* HfSiC2 (P3m1, no. 156): DFT (r2SCAN) computed bandgap energy 1.40 eV
* TiO2 (Pnma, no. 62): PBE+U computed bandgap energy 2.62 eV; vs expt.: TiO2 (I41/amd): band gap 3.17 eV (powder, 295 K, diffuse reflectance)
* Sc2GaAlO6 (R3): DFT-PBE computed bandgap energy 4.87 eV
* CoAuSn8 (C222): WC computed bandgap energy 0.00 eV
* BaScInSi2 (Cmmm, no. 65), (001) biaxial strain, ε_∥ = +2.4%, ε_⊥ = 0: DFT-PBE computed bandgap energy 0.00 eV
* inverse Heusler Ti2CoSi, (001) biaxial strain, ε = +2%: DFT (r2SCAN) computed bandgap energy 0.29 eV
* GaAlBi2 (P3m1, no. 156), uniaxial strain ε = -1.5% along [0001]: PW91 computed bandgap energy 0.00 eV
* Ag2VNbO6 (Fm-3m, no. 225): DFT (LDA) computed bandgap energy 0.33 eV
* CaTiO3 (P4mm), on the lattice of PbTiO3: hybrid DFT (HSE06) computed bandgap energy 3.96 eV; vs expt.: unstrained CaTiO3 (perovskite, Pnma): band gap 3.5 eV (approximate)
* MgZn3O4 (Amm2), -3.6% biaxial strain in the (010) plane, other dimensions held: PBE0@PBE computed bandgap energy 4.01 eV; vs expt.: Mg0.25Zn0.75O (alloy, wurtzite, P63mc): band gap 3.8 eV (film, 300 K, optical absorption)
* PbHfO3 (P4mm, no. 99): HSEsol computed bandgap energy 3.16 eV; vs expt.: PbHfO3 (perovskite, Pbam): band gap 3.4 eV (optical measurement)
* AuInSn (Amm2, no. 38), uniaxial strain ε = +1% along [001]: DFT (r2SCAN) computed bandgap energy 0.00 eV
* tetragonal perovskite PbVO3, spin polarization neglected: DFT-PBE computed bandgap energy 0.00 eV
* zinc blende BAs, at 4 GPa: mBJ computed bandgap energy 1.75 eV; vs expt.: BAs (cubic (zinc blende), F-43m) at ambient pressure: band gap 1.82 eV (single crystal, 300 K, UV-visible absorption)
* SrCdF4 (R-3m, no. 166), at 12 GPa: RPBE computed bandgap energy 4.89 eV
* GaAl6N7 (R3m, no. 160), (0001) biaxial strain, ε = -3%: DFT-PBEsol computed bandgap energy 2.48 eV
* W4Se7S (Cm), +2.25% shear strain between [001] and [010]: GFN1-xTB (tight binding) computed bandgap energy 1.57 eV
* HfZr2CN2 (C2, no. 5), C2 site ordering, fraction of unlike pairs = 50%: DFT-PBE computed bandgap energy 0.00 eV
* Au2ZnGeS4 (I-42m), at 6 GPa: PBE0 computed bandgap energy 1.52 eV
* InGa2As3 (Imm2): HSEsol computed bandgap energy 0.83 eV
* In2S3 (Imm2, no. 44): HSE06@PBE computed bandgap energy 1.81 eV; vs expt.: In2S3 (β, I41/amd): band gap 2.1 eV (indirect)
* In4AlSb2As3 (C2, no. 5): DFT-PBE computed bandgap energy 0.00 eV
* ZrGeO4 (Cmmm, no. 65), at 4.5 GPa: GW (G₀W₀@PBE) computed bandgap energy 2.94 eV
* SnGeSe2 (Pmc21, no. 26), uniaxial strain ε = +1% along [100]: HSE06@PBE computed bandgap energy 1.02 eV